First-principles data

TiBe$_{2}$H$_{2}$ (P6/mmm, no. 191)
functional: PBE
formation energy: -0.15 eV/atom

cesium hafnium chloride (Cs$_{2}$HfCl$_{6}$) (P$\bar{3}$m1, no. 164)
functional: HSEsol
net magnetic moment: 0.00 μB/atom

TlSbO$_{2}$ (Imma, no. 74)
functional: HSE06+D3
volume: 19.3 Å³/atom

PmRhBi (Pnma, no. 62)
functional: r2SCAN
remark: 4f moments left out
net magnetic moment: 0.00 μB/atom

CrRuO4 (P21/m)
functional: r2SCAN+U
largest atomic moment: 2.11 μB
magnetisation: 0.00 T
size of the spin polarisation at Fermi level: 0.0 %

lithium dihydrogen phosphate (LiH$_{2}$PO$_{4}$) (Pc, no. 7)
functional: r2SCAN+D4
formation energy: -1.95 eV/atom
observed: LiH2PO4 (Pna21): formation enthalpy -1586.6 kJ/mol, or -2.0555 eV/atom (298 K)

Fe$_{3}$VO$_{6}$ (Pna2$_{1}$, no. 33)
functional: r2SCAN+U
largest atomic moment: 3.88 μB

CsBeF$_{3}$ (Pnma, no. 62)
functional: r2SCAN
volume: 18.3 Å³/atom
observed: volume 18.54 Å³/atom (diffraction)

hexagonal antiperovskite cesium auride oxide
functional: PBE
net magnetic moment: 0.00 μB/atom

BaSrSb (I4/mmm), element: F
functional: r2SCAN+rVV10
calculated band gap once filled with F: 0.00 eV

Ca$_{2}$ThO$_{4}$ (Pbam, no. 55)
functional: HSE06
calculated band gap: 5.36 eV

Rb3Ag3F13 (C2/m)
functional: r2SCAN
net magnetic moment: 0.00 μB/atom

K4HgP2 (R-3m)
functional: PBE
volume: 36.6 Å³/atom
observed: volume 35.78 Å³/atom (diffraction)

NaCu$_{4}$GaO$_{4}$ (I4$_{1}$/a, no. 88)
functional: r2SCAN
volume: 16.8 Å³/atom

elpasolite Cs$_{2}$KCuF$_{6}$
functional: r2SCAN
formation energy: -2.60 eV/atom

ZrCdIn2 (I4/mmm)
functional: r2SCAN
density: 8.21 g/cm³
cohesive energy: 3.18 eV/atom
states at Fermi level: 0.41 per eV per atom

Li$_{3}$LuBi$_{2}$ (I$\bar{4}$2d, no. 122)
functional: r2SCAN
net magnetic moment: 0.00 μB/atom

AgHg$_{2}$O$_{2}$F (C2/m, no. 12)
functional: r2SCAN+rVV10
net magnetic moment: 0.00 μB/atom

RbI (I4/mmm)
functional: PBE
formation energy: -1.47 eV/atom
observed: RbI (Fm-3m): formation enthalpy -330 kJ/mol (298 K, thermochemical table)

CaEu$_{3}$Se$_{4}$ (Cmmm, no. 65)
functional: r2SCAN+rVV10
net magnetic moment: 2.62 μB/atom

MnFeO$_{3}$ (R3, no. 146)
functional: r2SCAN
formation energy: -1.86 eV/atom

MgBe(SO$_{4}$)$_{2}$ (P$\bar{4}$, no. 81)
functional: HSE06
calculated band gap: 8.02 eV

Rb$_{2}$Nb$_{2}$F$_{11}$ (I4/mmm, no. 139)
functional: r2SCAN
formation energy: -3.28 eV/atom

Ta$_{2}$Ni$_{3}$ (I4/mmm, no. 139)
functional: r2SCAN
net magnetic moment: 0.21 μB/atom